Simulation summary

Crystal; Space group; Case; measured; Functional; Remark; Result
Be2Cu3B3Te8; Pc, monoclinic; H interstitial (H_i); -; a hydrogen-like model (on r²SCAN+rVV10's band mass); a hydrogen-like estimate; "defect's deepest level, from the nearer band edge 0.05 eV; defect's acceptor level, above the valence-band top 0.05 eV"
Hf4Ge2N3; P-3m1, trigonal; (0001) surface; -; r²SCAN; -; work function 5.48 eV
SnLa3LiTe3; Pm-3m, cubic; -; -; r²SCAN+rVV10; -; formation energy -1.52 eV/atom
Zn5Ga10Ge5As4P16; I-4; -; -; r²SCAN; -; "shear modulus 54 GPa; Young's modulus 134 GPa"
Bi3In2Hf9Cs; P-3m1, trigonal; -; -; r²SCAN+rVV10; -; formation energy -0.27 eV/atom
Y4SiTe4; I4/m; -; -; r²SCAN; -; volume 31.8 Å³/atom
W2B2C; P63/mmc, hexagonal; -; -; r²SCAN; -; formation energy -0.29 eV/atom
Ti3CoO7; P-1, triclinic; -; -; r²SCAN; -; "largest atomic moment 2.46 μB; lead of parallel spins over the best other order -10 meV per magnetic atom"
pentacopper silicide; C2/m, monoclinic; pair: Cu Si; -; PET-MAD, in a cluster expansion on structures that the potential relaxed and DFT didn't; -; ordering energy by a learned potential's cluster expansion 22 meV per atom
Sr3NiCu2; Pnma; (001) surface, no spin; -; r²SCAN; -; surface energy 0.64 J/m2
TaTiCrO6; P42nm, tetragonal; -; -; r²SCAN+U; -; volume 10.7 Å³/atom
AsI3; P-3; -; AsI3 (R-3): volume 40.19 Å³/atom (diffraction); r²SCAN+rVV10; -; volume 38.5 Å³/atom